Computed values

monoclinic VTaO$_{5}$ [Pm, #6]
functional: MACE-MPA-0 (machine-learned potential)
volume: 13.2 Å³/atom
experimental value: VTaO5 (Pnma): volume = 16.19 Å³/atom (diffraction)

klockmannite copper(II) selenide [P6$_{3}$/mmc, #194]
functional: vdW-DF-cx
energy of formation: 0.03 eV/atom
experimental value: formation enthalpy = -39.5 kJ/mol (298 K)

orthorhombic MoMnAgO$_{4}$ [Imma, #74]
functional: DFT (r2SCAN)
largest spin moment on one atom: 4.490 μB

rhombohedral SnSb$_{7}$ [R$\bar{3}$, #148]
functional: DFT (r2SCAN)
energy of formation: 0.14 eV/atom

ordered ZrS$_{0.5}$SeTe$_{0.5}$, sheet, in-plane strain: +2%, biaxial
functional: SevenNet-l3i5 (machine-learned potential)
energy relative to the unstrained cell: 6.296 meV/atom
mean in-plane stress, positive in tension: 1.148 N/m

tetragonal ordered Mg$_{0.25}$Zn$_{0.75}$O [I$\bar{4}$2m, #121]
functional: DFT (PBE)
lattice constant a: 4.614 Å
lattice constant c: 9.226 Å
density: 4.810 g/cm³
mean distance to the nearest neighbour: 1.991 Å
shortest distance from O to its first shell of neighbours: 1.985 Å
longest distance from O to its first shell of neighbours: 2.002 Å

hexagonal Ti$_{4}$AlC$_{2}$Sn [P$\bar{6}$m2, #187], strained +2.25% in shear between [11$\bar{2}$0] and [0001]
functional: DFT (PBE)
density of states within about 0.2 eV of the Fermi level: 0.366 states/eV per atom
energy relative to the unstrained cell: 2.383 meV/atom
shear stress: 2.306 GPa

TiBiSc2O6 [R3], on the lattice of TiBiFe2O6
functional: DFT (PBE)
mean distance to the nearest neighbour: 2.014 Å
mean distance from the Sc site to its 6 nearest neighbours: 2.095 Å

NbZr2O6 [Immm]
functional: DFT (PBE)
remark: without LO-TO splitting
top optical phonon: 618 cm-1

rhombohedral ordered Cd$_{0.5}$Zn$_{0.5}$SiS$_{3}$ [R3, #146]
functional: GLLB-SC
hole mass (harmonic mean over directions): 0.653 m_e

tetragonal CdCaO$_{2}$ [P4/mmm, #123]
functional: DFT (LDA)
volume: 12.8 Å³/atom

wurtzite gallium antimonide, P = 2 GPa
functional: hybrid DFT (HSE06)
theoretical band gap: 0.79 eV
experimental value: GaSb (P63mc): band gap = 0.84 eV (nanostructure, monochromated valence EELS onset)

tetragonal Cu$_{2}$Ni$_{2}$N [P4/mmm, #123], uniaxial [110] strain of -0.8%
functional: DFT (PBE)
net moment: 0.08 μB/atom

zinc-blende silicon carbide
functional: HSE06@PBE
theoretical smallest direct gap: 5.756 eV
experimental value: smallest direct gap = 6.0 eV (cubic, 300 K)

AlBNP [P-6m2], +3% uniaxial strain along [11-20]
functional: PET-OMat-S+D3(BJ) (machine-learned potential)
energy relative to the unstrained cell: 13.67 meV/atom
uniaxial stress, positive in tension: 10.21 GPa

RuCo [P3m1], +0.8% uniaxial strain along [0001]
functional: MACE-MPA-0 (machine-learned potential)
volume: 12.7 Å³/atom

monoclinic Ti$_{3}$SrBa$_{2}$O$_{9}$ [Pm, #6], ε$_{biax}$ = +2.4% in the (001) plane
functional: DFT (r2SCAN)
remark: doubtful
hole mass (harmonic mean over directions): 1.256 m_e

trigonal SnVSe$_{4}$ [P$\bar{3}$m1, #164]
functional: DFT (LDA)
remark: doubtful: it includes the strain energy of another functional's geometry
energy of formation: -0.42 eV/atom

monoclinic Y$_{2}$GeSiO$_{7}$ [Cm, #8], under uniaxial strain of -1.5% in the [001] direction, other dimensions fixed
functional: HSE06@PBE
theoretical smallest direct gap: 6.211 eV

trigonal InAgPCl [P3m1, #156], ε$_{biax}$ = +3% in the (10$\bar{1}$0) plane
functional: DFT (PBE)
volume: 28.3 Å³/atom

orthorhombic ordered Hf$_{0.6}$Zr$_{0.2}$Ti$_{0.2}$N [Imm2, #44]
functional: DFT (PBE)
volume: 11.4 Å³/atom

hexagonal barium sulfide [P6$_{3}$/mmc, #194]
functional: PET-OMat-S (machine-learned potential)
remark: without LO-TO splitting
top optical phonon: 227 cm-1
experimental value: BaS (Fm-3m): highest zone-centre phonon = 150 cm⁻¹ (infrared reflection TO mode)

Ruddlesden-Popper Sr2TiO4 [I4/mmm], -2% biaxial strain in the (110) plane
functional: DFT (PBE)
lowest optical phonon at the zone centre (negative if imaginary): 90.08 cm⁻¹
mean electronic relative permittivity: 4.999
long-wavelength refractive index (mean over directions): 2.236
experimental value: unstrained Sr2TiO4 (I4/mmm): electronic permittivity = 4.5 (powder, infrared reflectivity fit)

monoclinic Zr$_{2}$CN [Pm, #6]
functional: SCAN
density of states within about 0.4 eV of the Fermi level: 0.332 states/eV per atom